Q: What does r²SCAN+rVV10 give for Yb$_{2}$Th$_{3}$ (P-3m1)?
A: The average volume per atom is 32 Å3/atom.

Q: What does r²SCAN+rVV10 give for CsCo$_{2}$Sb$_{2}$ (I4/mmm) (no spin)?
A: The average volume per atom is 25 Å3/atom.

Task: estimate the r²SCAN+rVV10 result for Ba$_{2}$Si (Pnma).
Answer: average volume per atom 38 Å3/atom

Task: estimate the r2SCAN result for CaScGe (I4/mmm).
Answer: average volume per atom 25 Å3/atom

Task: estimate the PBEsol result for Hf$_{4}$Zn$_{2}$C$_{3}$ (R-3m).
Answer: average volume per atom 14 Å3/atom

Task: estimate the PBE result for Zr$_{6}$Au$_{2}$O (I4/mmm).
Answer: average volume per atom 19 Å3/atom

Q: What does r2SCAN give for AcGaSi (Pmma)?
A: The average volume per atom is 24 Å3/atom.

Q: What does r2SCAN give for SrMgSi$_{2}$O$_{6}$ (P-1)?
A: The average volume per atom is 13 Å3/atom.

Q: What does r²SCAN+rVV10 give for KRaBaPt (P3m1)?
A: The average volume per atom is 53 Å3/atom.

Task: estimate the PBE result for YSi2 (P6/mmm).
Answer: average volume per atom 19 Å3/atom
Experiment gives it a volume of 17.53 Å³/atom (diffraction).

Task: estimate the HSE06+D3 result for NbOI$_{2}$ (C2).
Answer: average volume per atom 26 Å3/atom

Q: What does r²SCAN+rVV10 give for NaNbO2 (P63/mmc)?
A: The average volume per atom is 11 Å3/atom.
Measurements on it find a volume of 11.01 Å³/atom (diffraction).

Q: What does r²SCAN+rVV10 give for LiCd$_{2}$InTe$_{4}$ (I-42m)?
A: The average volume per atom is 34 Å3/atom.

Task: estimate the r2SCAN result for Li$_{3}$Ba$_{3}$Zn$_{2}$P$_{2}$ (R3m).
Answer: average volume per atom 26 Å3/atom

Task: estimate the PBEsol result for Zr2Rh2Pb (P4/mbm).
Answer: average volume per atom 19 Å3/atom

Task: estimate the HSE06 result for LaGaBr$_{4}$Cl$_{2}$ (P2).
Answer: average volume per atom 37 Å3/atom